[optB88-vdW] ordered Ga0.25In0.75As [P2/m], at 6 GPa: calculated band gap = 0.00 eV; vs expt.: Ga0.25In0.75As (alloy, F-43m) at ambient pressure: band gap 0.57 eV (12 K, band-to-band photoluminescence peak)
[HISS+SOC] BaPtCu4 [P-6m2]: calculated band gap = 0.00 eV
[r²SCAN+D3(BJ)] wurtzite-derived Zn2PN3, uniaxial ε_[100] = +2%, ε_⊥ = 0: calculated band gap = 3.01 eV; vs expt.: Zn2PN3 (Cmc21): optical gap 3.7 eV (at an unstated temperature, by diffuse reflectance spectroscopy, on a powder)
[HSE06] LiNbRhGa [F-43m]: calculated band gap = 0.99 eV
[r²SCAN0] magnesium metaphosphate [P-31m]: calculated band gap = 9.69 eV
[HSE06] TiMoS2Te2 [P-6m2]: calculated band gap = 0.00 eV
[HSE06] Cu2PdZn4 [I4/mmm]: calculated band gap = 0.00 eV
[HSE06] Ca3SiO [Imma], uniaxial ε_[010] = -3.6%, ε_⊥ = 0: calculated band gap = 0.30 eV; vs expt.: unstrained Ca3SiO (Imma): band gap 0.87 eV (powder, diffuse reflectance)
[r2SCAN] Lu2HfC2 [Immm]: calculated band gap = 0.00 eV
[HSE06+D3] BaSeSO6 [R3], +1.6% biaxial strain in the (0001) plane: calculated band gap = 5.53 eV
[HSEsol] Bi3Sb2Se [P-3m1]: calculated band gap = 0.00 eV
[MS-PBEl] Zr2AgCu [P4mm]: calculated band gap = 0.00 eV